First-principles data

LaBiF<sub>6</sub> (Amm2, no. 38) by DFT-r2SCAN → minimum Bi–F interatomic distance 2.22 Å, minimum La–F interatomic distance 2.41 Å
TiTaRh2 (P4/mmm) by DFT-r2SCAN → reflectivity (450 nm) 51 %, reflectivity (550 nm) 55 %, reflectivity (633 nm) 56 %, reflectivity (650 nm) 57 %
CsKVBr6 (Cm) by r2SCAN+U+rVV10 → net spin moment 0.11 Bohr magnetons per atom
Rb<sub>2</sub>SiP<sub>4</sub>O<sub>13</sub> (P-1, no. 2) by DFT-r2SCAN → elastic tensor component C<sub>11</sub> 129 GPa, elastic tensor component C<sub>12</sub> 25.1 GPa, elastic tensor component C<sub>13</sub> 18.8 GPa, elastic tensor component C<sub>22</sub> 94.8 GPa, elastic tensor component C<sub>23</sub> 6.3 GPa, elastic tensor component C<sub>33</sub> 47.3 GPa
ZrV(PO4)2 (C2/m) by r2SCAN+U → paramagnetic Curie–Weiss temperature -24 K
AgInSe<sub>2</sub> (R3m, no. 160) by DFT-HSE06 → calculated band-gap energy 0.00 eV [measured: AgInSe2 (chalcopyrite, I-42d): band gap = 1.23 eV (100 K, optical absorption)]
Ni<sub>15</sub>GaSi<sub>4</sub> (P4/mmm, no. 123) by DFT-r2SCAN → enthalpy of formation -0.41 eV/atom
Zr<sub>8</sub>Pd<sub>3</sub>In (P4/mmm, no. 123) by DFT-r2SCAN → DOS(E<sub>F</sub>) 0.73 per eV per atom